| compound | symmetry | case | lab value | method | work function φ [eV] |
|---|---|---|---|---|---|
| (11-22)-oriented Th2MnAl3 surface | P63/mmc | - | - | r²SCAN | 3.6 |
| (1 1 0)-oriented Ni9Sn surface | P4/m | - | - | r²SCAN | 4.5 |
| (10-11)-oriented V3Co3GaGe2 surface | P-62m | - | - | r²SCAN | 4.3 |
| (01-18)-oriented HfTi2C2 surface | R-3m | - | - | r²SCAN | 3.5 |
| (20-21)-oriented Ni3GaSi2 surface | P6/mmm | spin-paired calculation | - | r²SCAN | 5.0 |
| Mg3Nb15Sn2 | P-4m2 | (001) surface | - | r²SCAN | 3.9 |
| (11-23)-oriented Sb4S3 surface | R-3m | - | - | r2SCAN+rVV10 | 4.2 |
| (0 0 1)-oriented YMn2Si2 surface | I4/mmm | - | - | r²SCAN | 2.9 |
| (1 1 1)-oriented NbMnSi surface | Pnma | - | - | r²SCAN | 4.0 |
| (1 0 2)-oriented LuMnCoSi2 surface | P4/nmm | - | - | GGA-PBEsol | 3.9 |
| (1 0 3)-oriented MnCu2 surface | P4/nmm | - | - | r²SCAN | 4.4 |
| (0 1 3)-oriented CoRhSi surface | Pnma | - | - | r²SCAN | 4.8 |
| W4Tc | R-3m | (12-35) surface | - | r²SCAN | 4.3 |
| Heusler Rh2MnGe | Fm-3m | (211) surface | - | r²SCAN | 4.2 |
| (1 0 -1)-oriented MnFeSi2 surface | P21 | - | - | r²SCAN | 5.0 |
| (2 1 0)-oriented LuCoC surface | P21/c | spin-paired calculation | - | r²SCAN | 2.8 |
| (2 2 1)-oriented MgCu surface | Pm-3m | - | - | r²SCAN | 3.8 |
| (1 1 0)-oriented PaNiSn surface | F-43m | - | - | r²SCAN | 3.4 |
| W2MnB2 | Cmmm | (061) surface | - | r²SCAN | 4.8 |
| (1 1 2)-oriented MnFe surface | Imma | - | - | r²SCAN | 4.5 |
| ZrTaCo2 | P21/m | (100) surface, no spin | - | GGA-PBEsol | 4.3 |
| (1 1 0)-oriented Cr4TcMn5H10 surface | P4/mmm | - | - | r²SCAN | 4.2 |
| (0001)-oriented WC-type MoN surface | P-6m2 | - | MoN (phase not stated): work function 5.33 eV (capacitor top electrode material) | r²SCAN | 5.8 |
| (3 1 0)-oriented Cu8O11 surface | Fdd2 | - | - | r²SCAN | 6.3 |
| Mn4Co4Ni | P-3m1 | (01-13) surface | - | r²SCAN | 4.5 |
| FeIr3 | P63/mmc | (11-20) surface | - | r²SCAN | 4.9 |
| (2 1 0)-oriented Mo3Mn surface | P4/mmm | - | - | r²SCAN | 3.9 |
| (0001)-oriented MnRu2Al3 surface | P-3m1 | - | - | r²SCAN | 4.2 |
| (10-10)-oriented Lu2Fe3Ru surface | P63/mmc | - | - | r²SCAN | 3.2 |
| Pd6S | P-31c | (11-22) surface | - | r²SCAN | 4.9 |
| (1 1 0)-oriented VAs surface | P63/mmc | - | - | r2SCAN+rVV10 | 5.1 |
| hcp Co | P63/mmc | (10-11) surface | Co (P63/mmc): work function 5 eV (UPS) | r²SCAN | 4.8 |